* AuAgPd6In4 (P3m1): r²SCAN extinction coefficient at 589 nm 3.172, extinction coefficient at 193 nm 1.645
* ZrPtSSe3 (Cm, no. 8): rev-vdW-DF2 mean electron effective mass 0.47 m_e
* LuPt3Ge (P4mm): HSE volume 18.5 Å³/atom
* Mn4Pt2CuAg (C222), +3% biaxial strain in the (001) plane: r²SCAN (remark: doubtful: the result may have an error that comes from the set-up or the analysis) net magnetic moment 0.00 μB/atom
* MgRu2CoC (magnesium ruthenium cobalt carbide) (P4/mmm, no. 123): GGA-PBEsol formation energy 0.02 eV/atom
* HfZnPd6 intermetallic (P4/mmm, no. 123): PET-OMat-S (machine-learned potential) formation energy -0.62 eV/atom
* Ruddlesden–Popper Sr4Cr3O10, -0.8% equibiaxial strain in (001): GGA-PBEsol (remark: not the ground state) net magnetic moment 0.35 μB/atom
* Ru2PtGa3 intermetallic (P4/mmm, no. 123): DFT-LDA density of states within about 0.2 eV of the Fermi level 0.485 states/eV per atom
* Chevrel-phase Mo3Te4: PET-MAD-S 1.6 (machine-learned potential) volume 26.3 Å³/atom; vs experiment: volume 24.94 Å³/atom (293 K, diffraction)
* SrMoO4 (strontium molybdenum oxide) (I41/amd, no. 141): GGA-PBEsol (remark: doubtful: two programs disagree under PBEsol) hole mass (harmonic mean over directions) 9.143 m_e
* NbPd6Cu intermetallic (Cmmm, no. 65), Cmmm-ordered: HSE calculated band gap 0.00 eV
* Si2GeC3 (Cm, no. 8), +1.6% equibiaxial strain in (100): r²SCAN (remark: doubtful) mean electron effective mass 0.39 m_e
* AgNaIn2Te4 (silver sodium indium telluride) (Fmm2, no. 42): B3PW91 calculated band gap 1.41 eV
* In2AlP3 (indium aluminum phosphide) (C2/m, no. 12), +2.25% equibiaxial strain in (001): GGA-PBEsol volume 19.4 Å³/atom
* EuMg2AgSi (I4mm): r²SCAN density of states within about 0.2 eV of the Fermi level 1.465 states/eV per atom, spin polarisation near the Fermi level 74.32 %, largest spin moment on one atom 6.493 μB
* Hg3SbI3 (Pm, no. 6): GGA-PBEsol formation energy -0.32 eV/atom
* BaAg2AlTe4 (I-42m), on the lattice of BaAg2AlSe4: HISS density of states within about 0.2 eV of the Fermi level 0.255 states/eV per atom
* A15 V3Co: HISS volume 11.9 Å³/atom
* Y3MoO6 (yttrium molybdenum oxide) (R-3, no. 148), under biaxial strain of +3% in the (10-10) plane, other dimensions fixed: GGA-PBEsol (remark: doubtful: a missing or small moment may come from starting with too little spin, or none) density of states within about 0.4 eV of the Fermi level 0.622 states/eV per atom, energy relative to the unstrained cell 23.18 meV/atom, mean in-plane stress, positive in tension 9.078 GPa
* Ti2TlN (titanium thallium nitride) (R3m, no. 160): HSE (remark: doubtful: it includes the strain energy of another functional's geometry) formation energy -1.02 eV/atom
* Hf2InN (R-3m), +2% uniaxial strain along [11-20], other dimensions held: GGA-PBEsol (remark: doubtful) mean Fermi velocity 4.327 10⁵ m/s
* Sn2BiNbO6 (tin bismuth niobium oxide) (R3, no. 146): rev-vdW-DF2 volume 17.8 Å³/atom
* LuAu3As2 (lutetium gold arsenide) (C2/m, no. 12): GGA-PBEsol density 12.90 g/cm³, mean distance to the nearest neighbour 2.593 Å, lattice constant a 15.65 Å, lattice constant b 4.245 Å, lattice constant c 7.446 Å, β of the conventional cell 107.6 °
* Ta5Ru intermetallic (C2/m, no. 12): r²SCAN volume 17.2 Å³/atom